When fcc titanium is calculated with LDA (remark: doubtful: it includes the strain energy of another functional's geometry), the E − E_hcp is 51.53 meV atom⁻¹.

We ran HSE06 on a 2D form of lead(II) selenide and found that its theoretical minimum direct band gap is 1.699 eV.

When tetragonal Sr2RuO2S2 [No. 139] (+1.5% (110) biaxial strain) is calculated with CHGNet 0.3.0 (machine-learned potential), the atomic volume is 19 A^3/atom.

We ran PBE on trigonal SiGe5 [No. 156] and found that its formation energy from the elements is 0.0 eV atom⁻¹.

When trigonal YInAlN3 [No. 156] (-1% (0001) biaxial strain) is calculated with r2SCAN, the electron effective mass m* is 0.46 m_e.

We ran PBE on monoclinic GeHfO4 [No. 4] and found that its atomic volume is 26 A^3/atom. Experimentally, GeHfO4 (I41/a) has a volume of 10.34 Å³/atom (diffraction).

We ran PBE on a 2D form of V3GeSe8 (under an in-plane biaxial strain of +4.8%) and found that its workfunction is 5.5 eV.

When rhombohedral ordered In0.5Ga0.25Al0.25P [No. 160] (constrained to the In2GaAlAs4 lattice) is calculated with r2SCANh, the theoretical electronic band gap is 1.3 eV. In the lab, unstrained In0.5Ga0.25Al0.25P (alloy, F-43m) shows a band gap of 2.25 eV (disordered alloy, at direct-indirect crossover composition).

We ran LDA on trigonal ordered GaTe0.25Se0.25S0.5 [No. 156] and found that its Hill-averaged shear modulus G_H is 21.37 GPa, its E_VRH is 53.45 GPa, its C11 is 100.0 GPa, its C12 is 27.71 GPa and its C13 is 15.60 GPa.

When W3GeSi5 [Cm] is calculated with PBEsol, the formation energy from the elements is -0.4 eV atom⁻¹.

We ran SevenNet-0 (machine-learned potential) on rhombohedral Nb7Pt6 [No. 166] and found that its Hill-averaged shear modulus G_H is 24.24 GPa, its E_VRH is 69.97 GPa, its C11 is 266.9 GPa, its C12 is 173.5 GPa, its C13 is 168.1 GPa and its C33 is 302.0 GPa.

We ran MACE-MPA-0 (machine-learned potential) on KLaSn2O6 [I-42m] (-1.5% biaxial strain in the (001) plane) and found that its atomic volume is 13 A^3/atom.

We ran MACE-MPA-0 (machine-learned potential) on tetragonal BaAl2TiO6 [No. 123] and found that its formation energy from the elements is -2.7 eV atom⁻¹.

When tetragonal MnNi3 [No. 123] is calculated with PBE (remark: not the ground state), the total magnetic moment per atom is 0.8 Bohr magnetons per atom. As measured, MnNi3 (phase not stated) has a saturation moment per atom of 1.02 μB.

When monoclinic NaNi2O3 [No. 12] is calculated with r2SCAN, the maximum site-projected spin moment is 1.500 Bohr magnetons.

We ran PBE on trigonal Ag9InGaBi [No. 156] and found that its density of states within about 0.4 eV of the Fermi energy is 0.333 states/eV per atom.

When GeBi4Te7 [P-3m1] (+3% biaxial strain in the (0001) plane) is calculated with HSE06@PBE (remark: doubtful: the step to a band edge, which was taken from another method's bands, may not hold here), the theoretical minimum direct band gap is 0.469 eV. In the lab, unstrained GeBi4Te7 (layered, alternating Bi2Te3 quintuple and GeBi2Te4 septuple layers, PbBi4Te7 type, P-3m1) shows a band gap of 0.17 eV (single crystal, 23 K, ARPES).

When hexagonal AlBNAs [No. 187] is calculated with r2SCAN+rVV10, the atomic volume is 17 A^3/atom.

We ran PBEsol on Ba2HfZrO6 [P4/mmm] and found that its ε(0) is 54.

We ran PBE on monoclinic Sc5InN6 [No. 12] (-0.8% (001) biaxial strain) and found that its maximum distance from N to its first-shell neighbors is 2.363 Å and its strain perpendicular to the (001) plane is 0.540 %.

When tetragonal ordered TlI0.5Br0.5 [No. 123] is calculated with LDA, the lowest optical phonon frequency at Γ (imaginary shown as negative) is 10.03 1/cm.

When monoclinic ordered MgSn0.5Ge0.5O3 [No. 8] (+1.6% (100) biaxial strain) is calculated with PBEsol, the cell length a is 12.63 Å, the unit cell dimension b is 3.199 Å, the c is 6.090 Å, the ρ_calc is 4.644 g/cm³, the mean NN distance is 1.879 Å and the shortest Ge–neighbor distance in the first coordination shell is 1.719 Å.

We ran r2SCAN on monoclinic lead tellurite [No. 11] (uniaxially strained by -1% along [010]) and found that its cell length a is 4.428 Å, its unit cell dimension b is 5.594 Å, its c is 7.135 Å, its ρ_calc is 7.214 g/cm³, its mean NN distance is 2.000 Å and its shortest Pb–neighbor distance in the first coordination shell is 2.484 Å. In experiments on unstrained PbTeO3 (tetragonal), the density is 7.531 g/cm³ (calculated from X-ray cell).

When monoclinic CoNiGeSi [No. 6] (uniaxially strained by -0.8% along [100]) is calculated with MACE-MPA-0 (machine-learned potential), the atomic volume is 13 A^3/atom.